Calculated properties

With HSE06, we obtain for RbS2IO8 in No. 12 a calculated band gap of 4.17 eV.
With HSE06, we obtain for MoWTeSe2S in No. 156 a calculated band gap of 0.00 eV.
With HSE06, we obtain for Ga2Na2Te3Se in No. 5 a calculated band gap of 2.42 eV.
Calculations on HoNaCs2I6 in No. 87 with HSE06 (remark: 4f levels left out) yield a calculated band gap of 4.45 eV.
Calculations on PuCaNa2Br8 in No. 10 with HSE06 yield a calculated band gap of 1.36 eV.
Calculations on K2Na2P2S6 in C2/m with HSE06 yield a calculated band gap of 4.11 eV.
Calculations on NpKH2Cl8 in No. 2 with HSE06 yield a calculated band gap of 2.62 eV.
Calculations on C26H28Cl2N4O2RuS2 in No. 5 with HSE06 yield a calculated band gap of 3.01 eV.
Calculations on Ag3PaF8 in I4/mmm with HSE06 yield a calculated band gap of 4.10 eV.
With HSE06, we obtain for YTe2 in No. 12 a calculated band gap of 0.00 eV.
With r²SCAN, we obtain for TaCuAg2S4 in No. 31 a calculated band gap of 1.47 eV.
Calculations on Ni3Mn2SbP6O24 in No. 1 with HSE06 yield a calculated band gap of 0.67 eV.
Calculations on AgCu2Sr2 in No. 71 with r²SCAN yield a calculated band gap of 0.00 eV.
Calculations on AuKFrSb in No. 11 with HSE06 yield a calculated band gap of 0.99 eV.
With HSE06, we obtain for schafarzikite-type NiSb2O4 a calculated band gap of 3.01 eV.
Calculations on InAc2K3S6 in No. 12 with HSE06 yield a calculated band gap of 2.98 eV.
With HSE06, we obtain for PtTe2 (platinum ditelluride) in No. 62 a calculated band gap of 0.00 eV. When PtTe2 (1T monolayer, P-3m1) is measured, the band gap is 0.51 eV (monolayer, film, scanning tunneling spectroscopy).
Calculations on NpScBiO6 in No. 163 with HSE06 yield a calculated band gap of 2.83 eV.
With r²SCAN, we obtain for Ca2B2O5 (calcium pyroborate) in No. 2 a calculated band gap of 5.37 eV.
Calculations on HfSn2F8 in C2/m with HSE06 yield a calculated band gap of 5.06 eV.
Calculations on C8H6Cl2CuN2 in No. 12 with HSE06 yield a calculated band gap of 2.79 eV.
Calculations on Eu2Sn2O7 (europium stannate) in No. 227 with HSE06 yield a calculated band gap of 3.05 eV.
With HSE06, we obtain for YbFrS2 in No. 166 a calculated band gap of 2.25 eV.
Calculations on Pu4NaO12 in No. 2 with r²SCAN+U yield a calculated band gap of 1.07 eV.